Simulation summary

Crystal & Symmetry & System & Method & Remark & Volume [Å^3/atom] & experimental value \\
\hline
SrRuO$_{3}$ & #140 & P = 4.5 GPa & DFT-PBEsol & - & 12 & SrRuO3 (Pnma) at ambient pressure: volume 12.08 Å³/atom (diffraction) \\
Sr$_{2}$AuAl & #38 & - & mBEEF & - & 32 & - \\
KTlI2 & R-3m & - & DFT-PBEsol & - & 42 & - \\
Pt$_{7}$Ni$_{4}$ & #2 & -2% (010) biaxial strain & PET-OMat-S (machine-learned potential) & - & 14 & - \\
RbCaSbBr$_{6}$ & #149 & - & DFT-r2SCAN & - & 39 & - \\
C$_{6}$H$_{10}$ClNO$_{2}$ & #2 & - & rVV10 & - & 9 & - \\
ZrNi$_{2}$As$_{2}$ & #139 & - & DFT-r2SCAN & - & 15 & - \\
In$_{2}$NbVO$_{8}$ & #3 & - & LAK & - & 12 & - \\
Sn$_{3}$NbN & #221 & - & PET-OMat-S (machine-learned potential) & - & 20 & - \\
ordered Hg$_{0.25}$Zn$_{0.75}$S$_{0.5}$Se$_{0.5}$ & #160 & +2% (0001) biaxial strain & Stillinger-Weber (force field) & - & 23 & - \\
D022 NbAl3 & I4/mmm & - & PET-OMat-S (machine-learned potential) & - & 16 & - \\
Au2AlF5 & Immm & - & PET-MAD-S 1.6 (machine-learned potential) & - & 13 & - \\
K$_{3}$NbO$_{2}$SeS & #35 & - & DFT-PBEsol & - & 28 & - \\
FeNi5Al & P4/mmm & - & DFT-PBEsol & not the ground state & 12 & - \\
ordered PtGeTe$_{0.5}$Se$_{0.5}$ & #4 & - & DFT-PBEsol & - & 19 & - \\
Ruddlesden–Popper Ba$_{3}$Hf$_{2}$S$_{7}$ & #139 & - & DFT-r2SCAN & - & 26 & - \\
NbAg$_{2}$ & #191 & - & PET-MAD-S 1.6 (machine-learned potential) & - & 17 & - \\
C4OS5 & Pc & at 4 GPa & r2SCAN+D4 & - & 15 & C4OS5 (Pc) at ambient pressure: volume 18.66 Å³/atom (294 K, diffraction) \\
RuAlC & #11 & - & DFT-PBEsol & - & 12 & - \\
Mn$_{5}$CuGe$_{2}$ & #38 & - & DFT-PBEsol & - & 12 & - \\
ordered Mg$_{0.25}$Zn$_{0.75}$S$_{0.75}$Se$_{0.25}$ & #8 & - & N12 & - & 21 & - \\
Ti$_{2}$MoC$_{2}$ & #187 & - & DFT-PBEsol & - & 12 & - \\
C$_{10}$H$_{4}$F$_{2}$O$_{2}$S & #62 & P = 3 GPa & r2SCAN+rVV10 & - & 10 & C10H4F2O2S (Pnma) at ambient pressure: volume 11.22 Å³/atom (120 K, diffraction) \\
PbSi$_{2}$Ge$_{3}$ & #20 & - & DFT-PBEsol & - & 24 & - \\